Compound; Symmetry; System; Theory; Remark; Result; experiment
In₂AlCo₄Ge; Pmmm; -; PET-OMat-S (machine-learned potential); -; cell volume per atom 14 Å3/atom; -
CrBa₂SbSO₅; I4mm; -; DFT-r2SCAN; -; "mass density 6.292 g/cm³; nearest-neighbor distance averaged over all atoms 2.222 Å; a-axis lattice constant 5.791 Å; c-axis length 8.822 Å; average Sb-site bond length (5 nearest neighbors) 2.015 Å"; -
HgTe; Pmmn; -; DFT-PBEsol; -; lowest zone-center optical phonon frequency (negative if imaginary) 14.76 cm⁻¹; -
Sb₂Te₃; P2₁/m; -; MACE-MPA-0 (machine-learned potential); -; ΔEf -0.1 eV atom⁻¹; Sb2Te3 (rhombohedral, R-3m): formation enthalpy -56.5 kJ/mol, or -0.117 eV/atom (298 K)
BaPdInSi2; I4mm; -; DFT-HSE06; -; cell volume per atom 22 Å3/atom; -
delafossite PdCoO2; R-3m; -; r2SCAN+SOC; -; cell volume per atom 10 Å3/atom; -
HfZr2; P6/mmm; -1.5% biaxial strain in the (0001) plane, other dimensions held; DFT-PBEsol; -; lowest zone-center optical phonon frequency (negative if imaginary) 83.50 cm⁻¹; -
MoV₂O₈; Cmm2; -; MACE-MPA-0 (machine-learned potential); -; cell volume per atom 14 Å3/atom; volume 13.18 Å³/atom (diffraction)
ZnTi₂Sb₃; P4̄m2; -; PET-OMAD-S (machine-learned potential); without LO-TO splitting; maximum zone-center phonon frequency (no LO-TO splitting) 252 cm⁻¹; -
Mg₅SSe₃Te; R3m; -; r2SCAN+rVV10; -; hole effective mass mh* harmonically averaged over directions 0.516 mₑ; -
NiRb₂O₂; I4/mmm; -; r2SCAN50; -; max. atomic spin moment ms 1.686 μ_B; -
HgCdS₂; Pmc2₁; -; SOGGA11; doubtful; static relative permittivity 13; -
TiIrRhPt; Pmmm; -; WC; doubtful: it includes the strain energy of another functional's geometry; energy of mixing ΔE_mix (reference states: TiIrPt₂ and TiIrRh₂, both in space group P4/mmm) -39.52 meV per atom; -
VNi5; C2/m; +1.5% uniaxial strain along [001]; r2SCAN+rVV10; -; cell volume per atom 11 Å3/atom; -
AlZnAgS₃; Cm; on the lattice of AgZnGaS3; evGW0@r2SCAN; -; calculated energy gap 2.8 eV; -
ZnCuHf₄N₂; P6̄m2; -; DFT-r2SCAN; -; cell volume per atom 15 Å3/atom; -
FeCrF₆; R3̄; -; CHGNet 0.3.0 (machine-learned potential); not the ground state; "Hill shear modulus 27.90 GPa; Hill Young's modulus EH 66.39 GPa; maximum phonon frequency at Γ (simulation cell) 510.6 cm⁻¹; energy of mixing ΔE_mix (reference states: CrF₃ and FeF₃, both in space group R3̄c) -5.436 meV per atom; Poisson's ratio νH in the Hill approximation 0.190; longitudinal acoustic velocity (polycrystalline average) 4.551 km/s"; -
GaSr₂BaO; P4/mmm; -; SevenNet-0 (machine-learned potential); -; bulk modulus B0 42 GPa; -
MoTaHf₂S₄Se₄; C2/m; -; r2SCAN+rVV10; not the ground state; net magnetic moment μ 0.2 μ_B/atom; -
Al5PSb4; R3m; -; DFT-r2SCAN; -; calculated energy gap 0.7 eV; -
Ga4C2SSe; I-4; -; DFT-PBEsol; -; bulk modulus B0 107 GPa; -
LaAu2AgGa2; P-3m1; -; AM05; -; cell volume per atom 20 Å3/atom; -
NbHfC₂; P6̄m2; -; DFT-r2SCAN; "doubtful: two programs disagree under PBEsol; without LO-TO splitting"; maximum zone-center phonon frequency (no LO-TO splitting) 677 cm⁻¹; -
Al₃InP₃Sb; P3m1; -; MACE-MPA-0 (machine-learned potential); -; bulk modulus B0 73 GPa; -
Sn₃NiLa₂; Pmm2; -; BEEF-vdW; -; cell volume per atom 28 Å3/atom; -
V₂TiSi₂C₅; P3m1; -; RPA@r2SCAN; -; ΔEf 0.0 eV atom⁻¹; -
Ag₃ScCa₂; P4/mmm; -; HSEsol; -; bulk modulus B0 51 GPa; -
GaInAsP; P4̄m2; -; GFN1-xTB (tight binding); without LO-TO splitting; maximum zone-center phonon frequency (no LO-TO splitting) 348 cm⁻¹; -
MnMoCr₂; R3̄m; -; DFT-PBEsol; doubtful; "mass density 8.706 g/cm³; nearest-neighbor distance averaged over all atoms 2.508 Å; a-axis lattice constant 4.097 Å; c-axis length 10.03 Å; average Mn-site bond length (8 nearest neighbors) 2.509 Å"; -
Pt3Cd; Pm-3m; -; DFT-PBEsol; -; "density of states within about 0.2 eV of the Fermi energy 0.905 states/eV per atom; Fermi-surface average of vF 4.369 10⁵ m/s"; -
Rb₃KSeTe; R3m; -; DFT-r2SCAN; -; CBM effective mass 0.33 mₑ; -
IrPd₇; Fm3̄m; -; DFT-r2SCAN; -; density of states within about 0.2 eV of the Fermi energy 1.608 states/eV per atom; -